DFT results

Compound; Space group; Case; Method; Volume per atom [A^3/atom]; measured
antifluorite Li2Te; Fm-3m; -; r2SCAN meta-GGA; 23.2; volume 22.93 Å³/atom (diffraction)
NaAlGe; #129; -; r2SCAN meta-GGA; 21.1; volume 21.46 Å³/atom (diffraction)
SrCaMg4Sb4; #12; -; PET-OMAD-S (machine-learned potential); 28.6; -
zinc-blende BeS; #216; -; revPBE; 14.8; -
B2 RuAl; -; (111) plane strained biaxially by -2.25%; DFT (PBEsol); 12.8; unstrained RuAl (Pm-3m): volume 13.39 Å³/atom (diffraction)
Zn2STe; #156; (0001) plane strained biaxially by -1%; DFT (PBEsol); 23.1; -
PbH2; #136; -; DFT-LDA; 14.0; -
fluorite-type PtAl2; -; at 1.5 GPa; DFT (PBEsol); 16.9; PtAl2 (Fm-3m) at ambient pressure: volume 17.20 Å³/atom (diffraction)
RuCu; #187; -; DFT (PBEsol); 12.6; -
Heusler ScPd2Sn; -; -; DFT-LDA; 16.6; volume 17.19 Å³/atom (diffraction)
ZnTe; F-43m; -; DFT (PBE); 29.5; volume 28.08 Å³/atom (diffraction)
CaCu5-type YCu5; #191; -; PET-OMAD-S (machine-learned potential); 14.3; volume 14.76 Å³/atom (diffraction)
zinc-blende ZnS; #216; -; PBE+SOC; 20.6; volume 19.84 Å³/atom (diffraction)
rock-salt ScSb; -; at 3 GPa; BLYP; 25.7; ScSb (Fm-3m) at ambient pressure: volume 24.87 Å³/atom (diffraction)
hexagonal close-packed Re; -; at 5 GPa; EAM (force field); 14.5; Re (P63/mmc) at ambient pressure: volume 14.71 Å³/atom (diffraction)
AgCuAl2; #160; -; PET-OMAD-S (machine-learned potential); 15.0; -